First-principles data

| Formula | Space group | System | Functional | Remark | Theoretical min. direct gap [eV] | experimental value |
|---|---|---|---|---|---|---|
| defect chalcopyrite ZnIn2Te4 | - | on the r2SCAN+rVV10 structure | LAK | - | 1.61 | smallest direct gap = 1.87 eV (reflectivity) |
| BIBO (BiB3O6) | - | - | B3LYP | it relaxed far from the starting structure | 6.00 | - |
| scheelite-type HfGeO4 | - | - | HSE06+D3 | - | 6.49 | - |
| BaGd2CuO5 | Pnma, No. 62 | - | PBE0 | - | 4.53 | - |
| skutterudite CoAs3 | Im-3 | on the r2SCAN structure | HISS | - | 0.99 | band gap = 0.18 eV (skutterudite, polycrystal, hot-pressed, thermal gap from resistivity) |
| euclase (BeAlSiO4(OH)) | - | - | LAK | - | 6.55 | - |
| K2ReH9 | P-62m | on the r2SCAN structure | HSE06 | - | 6.52 | - |
| Cs3Bi2I6Cl3 | P-3m1 | on the r2SCAN+rVV10 structure | r2SCANh | - | 2.79 | optical gap = 2.07 eV |
| wurtzite-stannite Cu2CdGeS4 | Pmn2_1, No. 31 | - | B3LYP | - | 1.76 | band gap = 2.04 eV (powder, external quantum efficiency edge) |
| YVO4 | I4_1/amd, No. 141 | on the r2SCAN structure | HSE06 with spin-orbit coupling | - | 4.49 | band gap = 3.5 eV |
| CsTa3O6(SeO3)2 | P-3m1, No. 164 | - | PBEsol | - | 2.60 | - |
| zinc-blende BeS | F-43m | on the r2SCAN structure | QSGW | - | 8.10 | - |
| Zn3P2S8 | P-4n2, No. 118 | - | PBE0 | - | 4.29 | band gap = 3.12 eV (optical) |
| orthorhombic SrH2 | - | - | HSE06+D3 | - | 4.94 | - |
| antifluorite K2Te | - | on the r2SCAN+rVV10 structure | HSE06 | - | 3.05 | - |
| ZnGa2O4 spinel | - | - | vdW-DF-cx | - | 2.70 | - |
| NaSc(SeO3)2 | Pnma | on the r2SCAN structure | G₀W₀@HSE06 | - | 7.04 | optical gap = 5.5 eV (298 K, UV-vis diffuse reflectance) |
| monoclinic LaVO4 | - | - | HSEsol | - | 5.40 | - |
| wolframite-type MgWO4 | P2/c | - | HSE06+D3 | - | 5.07 | band gap = 4.06 eV (wolframite, monoclinic) |
| HgCl2 | Pnma | - | HSE06+D3 | - | 4.26 | optical gap = 4.45 eV (300 K, optical absorption edge) |
| ferroelectric LiTaO3 | - | - | vdW-DF3-opt2 | - | 3.81 | smallest direct gap = 4.9 eV (298 K) |
| Zn2PN3 | Cmc2_1, No. 36 | on the r2SCAN structure | HSE06 with spin-orbit coupling | - | 4.97 | - |
| CsLiSO4 | Pnma, No. 62 | - | PBE0 | - | 7.75 | - |
| NASICON-type RbTi2(PO4)3 | - | - | r2SCAN | - | 3.20 | - |